Computed values

According to r²SCAN, AgCdVO4 (space group No. 82) has an atomic volume of 16.9 A^3/atom. In the lab, AgCdVO4 (Pnma) shows a volume of 13.29 Å³/atom (diffraction).